compound & space group & case & functional & remark & result & experiment \\
\hline
wurtzite BeTe & - & P = 4 GPa & r²SCAN & without LO-TO splitting & highest phonon wavenumber at q = 0 (without LO–TO splitting) 540 cm^-1 & BeTe (F-43m): highest zone-centre phonon 461 cm⁻¹ (film, Raman scattering) \\
ordered AlP0.5Sb0.5 & Pmc21, #26 & (001) plane strained biaxially by -0.5% & r²SCAN & - & energy relative to the unstrained structure 0.623 meV/atom; half-trace of the in-plane stress tensor (compression negative) -0.815 GPa & - \\
InMnAg2O4 & C2/m, #12 & - & HSE & - & formation enthalpy -1.12 eV/atom & - \\
AlGaMgS3Te & P1, #1 & - & r²SCAN & - & CBM effective mass 0.32 m0 & - \\
Sn5C & P3m1, #156 & - & HSE & - & mean density of states in a window of roughly ±0.2 eV centred on EF 0.161 states/eV per atom & - \\
Li2KSbS4 & I-42m, #121 & - & mBEEF & - & atomic volume 24.5 A^3/atom & - \\
CuHg2GaS4 & I-4 & - & HSE & - & hole conductivity effective mass (directional harmonic mean) 0.296 m0 & - \\
ZnMgCa & I4mm, #107 & - & SCAN & - & atomic volume 23.8 A^3/atom & - \\
tetradymite-type Hf2PTe2 & - & - & BEEF-vdW & - & bulk modulus 32 GPa & - \\
D019 Rh3Mo & P63/mmc, #194 & - & r²SCAN & - & atomic volume 14.0 A^3/atom & volume 14.02 Å³/atom (diffraction) \\
AuNiIrBa & R3m, #160 & - & HSE & - & mean density of states in a window of roughly ±0.2 eV centred on EF 0.289 states/eV per atom; average vF 5.712 10⁵ m/s & - \\
ordered AgGeSiAs2.5P0.5 & P1, #1 & - & HSE & - & formation enthalpy -0.02 eV/atom & - \\
Au4Ta & I4/m, #87 & - & HSE & - & mean density of states in a window of roughly ±0.4 eV centred on EF 0.490 states/eV per atom & - \\
ordered CuBS0.5Te0.5Se & C2, #5 & - & GGA-PBEsol & doubtful & mean clamped-ion dielectric constant 10.51; directionally averaged long-wavelength refractive index 3.241 & - \\
GaNaAs & C2/m, #12 & (001) plane strained biaxially by -3% & WC & - & energy relative to the unstrained structure 9.958 meV/atom; half-trace of the in-plane stress tensor (compression negative) -2.375 GPa & - \\
Au2RaBr6 & Immm, #71 & - & PET-MAD-S 1.6 (machine-learned potential) & - & bulk modulus 27 GPa & - \\
SNF & P-421c, #114 & P = 4 GPa & r2SCAN+rVV10 & - & atomic volume 12.3 A^3/atom & - \\
Hg4LaCd & P4/mmm & - & HSE & - & theoretical band gap 0.00 eV & - \\
Zn2Au2LuMg & P-3m1, #164 & - & PET-OMat-S (machine-learned potential) & - & atomic volume 18.8 A^3/atom & - \\
Al2Ga3N4P & Cm, #8 & (010) plane strained biaxially by -2% & r²SCAN & - & atomic volume 12.0 A^3/atom & - \\
In2LaNaI6 & R3, #146 & - & GW (G₀W₀@r2SCAN) & - & theoretical band gap 4.46 eV & - \\
WVO5 & Amm2, #38 & constrained to the RuWO5 lattice & SCAN & - & theoretical band gap 0.00 eV & - \\
HgCd6Te7 & R3m, #160 & - & r²SCAN & - & lowest optical-branch frequency at the BZ center (negative for an imaginary mode) 15.07 cm^-1; mean κ_lat (T = 300 K) 2.273 W m⁻¹ K⁻¹; lattice thermal conductivity perpendicular to the c axis at room temperature 2.405 W m⁻¹ K⁻¹; κL,c(300 K) 2.010 W m⁻¹ K⁻¹; Tr(κL)/3 at room temperature with zero isotopic mass variance 2.297 W m⁻¹ K⁻¹ & - \\
BaK2HfSe3S & P1 & - & r²SCAN & - & lowest optical-branch frequency at the BZ center (negative for an imaginary mode) 35.16 cm^-1; mean clamped-ion dielectric constant 4.049; directionally averaged long-wavelength refractive index 2.012 & - \\